According to GGA-PBE, V10BSi6 (space group P-31m) has a heat of formation of -0.63 eV per atom.
According to rigid-ion Morse (force field), SnSi2O6 (space group C2) (biaxial ε_∥ = -2.4%, (010) plane) (remark: doubtful: it relaxed to a cell whose proportions differ from the given one's by over 8%) has an E_strain of 3.852 meV per atom and an average in-plane stress (tensile positive) of -1.814 GPa.
According to PET-OMat-S+D3(BJ) (machine-learned potential), Pb3ZrTi2O9 (space group Pmm2) has an atomic volume of 13.5 Å³/atom.
According to PET-OMat-S (machine-learned potential), SiGe (space group Cm) has a configurational energy (Pmma ordering taken as zero) of -0.758 meV per atom.
At the GGA-PBEsol level, antifluorite Mg2Pb shows a bulk elastic modulus of 39 GPa. In the lab, it shows a bulk modulus of 38.6 GPa (Voigt average from measured stiffnesses).
At the rev-vdW-DF2 level, MoReSe4 (space group P-6m2) shows an atomic volume of 20.3 Å³/atom.
At the r2SCAN meta-GGA level, ordered Nb0.75Ta0.25O2 (space group C222) (biaxial ε_∥ = +2%, (100) plane) shows an E_strain of 6.915 meV per atom and an average in-plane stress (tensile positive) of 4.771 GPa.
At the optB86b-vdW level, Ge2SbAlTe5 (space group P3m1) (remark: doubtful: the gap is so narrow that the bands may be crossed or inverted) shows a theoretical band gap of 0.04 eV.
According to HSEsol, Au2BiSbS4 (space group Cc) has a theoretical band gap of 1.94 eV.
At the r2SCAN meta-GGA level, a two-dimensional crystal of Ge2MoCrTe6 (biaxial in-plane strain ε = +2%) shows a largest atomic spin magnetic moment of 3.130 μ_B.
According to GGA-PBEsol, CoNiSi2 (space group P2_1) (-3% uniaxial strain parallel to [100]) has a N(E) within ~0.2 eV of E_F of 0.389 states/eV per atom, an E_strain of 8.203 meV per atom and a σ_uniaxial (tensile > 0) of -8.373 GPa.
According to GGA-PBE, CdZn5O6 (space group Cm) (biaxial ε_∥ = +2.4%, (100) plane) has an electron band mass of 0.09 m_0.
At the HSE06@PBE level, Zn4Sn2SiGeO12 (space group R3) (at 10 GPa) shows a theoretical band gap of 3.79 eV.
At the GGA-PBE level, Mn2STe (space group R-3m) (on the lattice of Cd2STe) shows an average nearest-neighbour interatomic distance of 2.859 Å and a ⟨d⟩ from the Mn site to its 6 NNs of 2.918 Å.
According to DFT-LDA, Heusler Ni2ScIn has an atomic volume of 14.2 Å³/atom.
At the MACE-MPA-0 (machine-learned potential) level, Y2AgGa (space group P4/mmm) (at 6 GPa) shows an atomic volume of 21.9 Å³/atom.
According to PET-OMAD-S (machine-learned potential), GaSc2N3 (space group P3m1) has an atomic volume of 13.3 Å³/atom.
According to PBE+D3, soda niter (NaNO3) (biaxial ε_∥ = +1.2%, (0001) plane) has an E_strain of 0.621 meV per atom and an average in-plane stress (tensile positive) of 0.713 GPa.
At the GW (G0W0@PBE) level, A-La2O3 (biaxial ε_∥ = -2%, (0001) plane) shows a theoretical direct band gap of 5.308 eV. Measurements on La2O3 (C-form, Ia-3) find an optical gap of 5.6 eV (film, onset of strong absorption, UV absorption edge).
At the PET-OMAD-S (machine-learned potential) level, Pt3Cd7 (space group Im-3m) shows a heat of formation of -0.19 eV per atom.
At the optB88-vdW level, wurtzite ZnS (initialized in the wurtzite phase) (remark: doubtful: it includes the strain energy of another functional's geometry) shows a total energy with respect to the P63mc structure (form 1) of 5.54 meV per atom.
At the GGA-PBEsol level, CdMnTe2 (space group Cm) (biaxial ε_∥ = -0.75%, (001) plane) shows a distance from cadmium to the furthest atom in its first coordination sphere of 2.808 Å and an out-of-plane strain ε_⊥ for the (001) orientation of 0.720 %.
According to PBE+U, Ba2MnTl2O6 (space group I4/mmm) has a unit-cell parameter a of 3.983 Å and a length of lattice vector c of 22.95 Å.
According to GGA-PBE, LiNbO3 (space group Pm-3m) has an atomic volume of 12.4 Å³/atom. As measured, LiNbO3 (R3c) has a volume of 10.62 Å³/atom (300 K, diffraction).
According to GGA-PBEsol, CaPbP (space group P-6m2) has a heat of formation of -0.36 eV per atom.
At the GLLB-SC level, SnO2 (space group C2/c) shows an electron band mass of 0.35 m_0. Measurements on SnO2 (P42/mnm) find an electron mass of 0.3 m_e (density-of-states).
According to PET-OMat-S+D3(BJ) (machine-learned potential), Hf2ZrTiS8 (space group P2/m) (+3% uniaxial strain along [010]) has an atomic volume of 21.2 Å³/atom.
At the vdW-DF-cx level, LiMgPdSn (space group F-43m) shows a theoretical band gap of 0.00 eV.
At the HSE06@PBE level, MgCdZnS3 (space group P3m1) shows a theoretical band gap of 2.65 eV.
At the PET-OMAD-S (machine-learned potential) level, PtZnGe2 (space group P-3m1) shows an elastic stiffness coefficient c44 of 19.21 GPa, a ν_VRH of 0.428, a longitudinal wave speed c_L in a polycrystal of 3.279 km s⁻¹, a transverse sound velocity v_t of the polycrystalline aggregate of 1.162 km s⁻¹ and a Debye temperature from elastic wave velocities of 151.0 K.
At the DFT-LDA level, FeB-type TiSi (space group Pnma) (+1% uniaxial strain parallel to [010]) shows an atomic volume of 14.2 Å³/atom.
According to GGA-PBE, Li2BiNbO6 (space group R-3) has a Debye temperature from elastic wave velocities of 518.7 K.